Simulation summary

When RbInTe2 in I-4m2, no. 119 is calculated with HSE06 hybrid DFT, the calculated E_gap is 1.40 eV.
We ran HSE06 hybrid DFT on cubic perovskite CsYbF3 in Pm-3m, no. 221 and found that its calculated E_gap is 1.84 eV.
We ran r2SCAN meta-GGA on Na3BiSnO5 in C2/m, no. 12 and found that its calculated E_gap is 2.91 eV.
Experiment gives Th3N4 (R-3m) a band gap of 1.7 eV. We ran DFT (PBEsol) on Th3N4 in R-3m, no. 166 and found that its calculated E_gap is 1.31 eV.
We ran HSE06 hybrid DFT on PdCl2 in P21/c, no. 14 and found that its calculated E_gap is 2.32 eV.
We ran PBE0 on NaLi2AlF6 in Iba2, no. 45 and found that its calculated E_gap is 10.36 eV.
When NaCaBi in P4/nmm, no. 129 is calculated with DFT (PBE), the calculated E_gap is 0.54 eV.
When YRh3Ga2 in P-3m1, no. 164 is calculated with r2SCAN meta-GGA, the calculated E_gap is 0.00 eV.
We ran r2SCAN meta-GGA on YPtP in P-6m2, no. 187 and found that its calculated E_gap is 0.00 eV.
When TlY2Cl7 in P1 is calculated with HSE06 hybrid DFT, the calculated E_gap is 5.44 eV.
When TiTc2O6 in C2/m is calculated with r2SCAN meta-GGA, the calculated E_gap is 1.02 eV.
We ran DFT (PBE) on Ta2VC2 in R-3m, no. 166 and found that its calculated E_gap is 0.00 eV.
When Cs2CuAlF6 in P4/mmm is calculated with HSE06 hybrid DFT, the calculated E_gap is 3.97 eV.
We ran r2SCAN meta-GGA on LaCu3Al4O12 in Im-3, no. 204 and found that its calculated E_gap is 1.43 eV.
When NaCaRe3O12 in P63/m is calculated with HSE06 hybrid DFT, the calculated E_gap is 5.88 eV.
When NaSrSb in F-43m, no. 216 is calculated with r²SCAN+rVV10, the calculated E_gap is 1.96 eV.